DFT-PBE run on InAlGa2O6 (#146), +2% uniaxial strain along [1-100] finished: volume = 11 Å³/atom
DFT-PBEsol run on Ru3PtNi8 (C2/m) finished: density of states within about 0.4 eV of the Fermi level = 1.746 states/eV per atom
r2SCAN+rVV10 run on ordered GeS0.4Se0.6 (#12), at 1.5 GPa finished: calculated band gap = 0.0 eV
DFT-PBE run on InBAs2 (#160) finished: density of states within about 0.2 eV of the Fermi level = 0.117 states/eV per atom
DFT (LDA) run on VPtSSe3 (#156) (remark: doubtful: it includes the strain energy of another functional's geometry) finished: formation energy = -0.5 eV/atom
PET-OMat-S (machine-learned potential) run on In2Al3As2Sb3 (#8) finished: volume = 30 Å³/atom
MACE-MPA-0 (machine-learned potential) run on ordered Ba0.75Sr0.25Te (#221), -1% uniaxial strain along [110] finished: volume = 43 Å³/atom
PBE+D3(BJ) run on HfZrS2Se2 (#164), -2% biaxial strain in the (0001) plane finished: volume = 22 Å³/atom
PBE+U run on LiCuMnO3 (C2/m) finished: volume = 10 Å³/atom
PBE0@PBE run on BeCd4Zn3Te8 (#6) finished: calculated band gap = 2.7 eV
DFT-PBEsol run on ordered Ta0.25Nb0.75N (#166), at 4.5 GPa finished: lattice constant a = 3.077 Å, lattice constant c = 30.35 Å, density = 10.32 g/cm³, mean distance to the nearest neighbour = 2.173 Å, shortest distance from Ta to its first shell of neighbours = 2.160 Å, longest distance from Ta to its first shell of neighbours = 2.160 Å
DFT (LDA) run on InB3Al2N6 (P3m1) (remark: doubtful: it includes the strain energy of another functional's geometry) finished: formation energy = -0.9 eV/atom
DFT-PBE run on ScInYN3 (#164) finished: volume = 13 Å³/atom
PET-OMAD-S+D3(BJ) (machine-learned potential) run on cubic perovskite strontium titanate finished: volume = 12 Å³/atom [measured: volume = 11.91 Å³/atom (diffraction)]
BLYP run on Co5Ag6Au (P3m1), on the lattice of Co5Ag6Cu finished: magnetic moment = 0.7 μB/atom
DFT-PBEsol run on RuPd2NiGe2 (P-4m2), +1% biaxial strain in the (001) plane finished: strain normal to the (001) plane = -1.076 %
DFT-PBE run on NaCl-type sodium bromide, +1.5% biaxial strain in the (111) plane finished: static dielectric constant = 7 [measured: unstrained NaBr (Fm-3m): static permittivity = 6.4 (table mostly at 300 K)]
DFT-PBE run on LaLuTa2O8 (#5), +2% biaxial strain in the (001) plane, other dimensions held finished: calculated band gap = 4.0 eV
DFT-PBEsol run on MoV3O8 (#12), +1.5% biaxial strain in the (001) plane finished: magnetic moment = 0.3 μB/atom
PBE+D2 run on MoSTe (#160) finished: electron effective mass = 0.62 m_e
rev-vdW-DF2 run on ordered Sn0.5Ge0.5Se (#31), -0.8% biaxial strain in the (010) plane (remark: doubtful: the gap is so narrow that the bands may be inverted) finished: hole mass (harmonic mean over directions) = 0.213 m_e
PBE+D3(BJ) run on ordered SnS1.5Se0.5 (#11), -1.5% biaxial strain in the (001) plane finished: longest distance from Se to its first shell of neighbours = 2.690 Å, strain normal to the (001) plane = 1.360 %
DFT-HSE06 run on In4AlGaSe3S3 (#8), at 1.5 GPa finished: calculated smallest direct gap = 1.643 eV
rev-vdW-DF2 run on Hg3SO6 (P3121) finished: hole mass (harmonic mean over directions) = 1.630 m_e